First-principles data

| Formula | Symmetry | Functional | Result | experiment |
|---|---|---|---|---|
| SrRu₂Zn₂C | No. 123 | r²SCAN | bulk modulus 128 GPa | - |
| Gd2Ti2O7 | Cmc21 | r²SCAN | other spins edge below the valence band top 0.18 eV; other spins edge above the conduction band bottom 0.03 eV | - |
| GeOF2 | C2/m | HSE06 | calculated band gap 6.13 eV | - |
| cubic SrRuO3 | Pm-3m | r²SCAN | plasma frequency 4.13 eV; rms Fermi velocity 5.85 ×10⁵ m/s; resistivity times mean free path 16.8 ×10⁻¹⁶ Ω m²; spin polarisation of current -60 % | SrRuO3 (Pnma): plasma energy 3.41 eV (film, Drude-Lorentz fit to ellipsometry) |
| KLiZrO₃ | No. 63 | r²SCAN | field gradient Vzz (K) 3.27 ×10²¹ V/m²; field gradient's asymmetry (K) 0.32; quadrupole coupling size (K) 4.77 MHz; highest NQR line (K) 2.42 MHz; field gradient Vzz (Li) -0.125 ×10²¹ V/m²; field gradient's asymmetry (Li) 0.64 | - |
| Ag₂AuZn₆ | No. 12 | r²SCAN | plasma frequency 7.91 eV; rms Fermi velocity 11.8 ×10⁵ m/s; resistivity times mean free path 9.72 ×10⁻¹⁶ Ω m²; lowest plasma frequency 7.40 eV; highest plasma frequency 8.55 eV; resistivity times mean free path along best axis 8.69 ×10⁻¹⁶ Ω m² | - |
| Ti₅NbIn₆ | No. 71 | r²SCAN | magnetic moment 0.00 μB/atom | - |
| Cs₂TlBaBr₆ | No. 14 | r2SCAN+rVV10 | electrons per atom (filled shells, Cs 5p) 6.0; band centre from the valence band top (filled shells, Cs 5p) -7.55 eV; electrons per atom (filled shells, Tl 6s) 1.6; band centre from the valence band top (filled shells, Tl 6s) -4.58 eV; electrons per atom (filled shells, Tl 6p) 1.2; electrons per atom (filled shells, Ba 5p) 6.0 | - |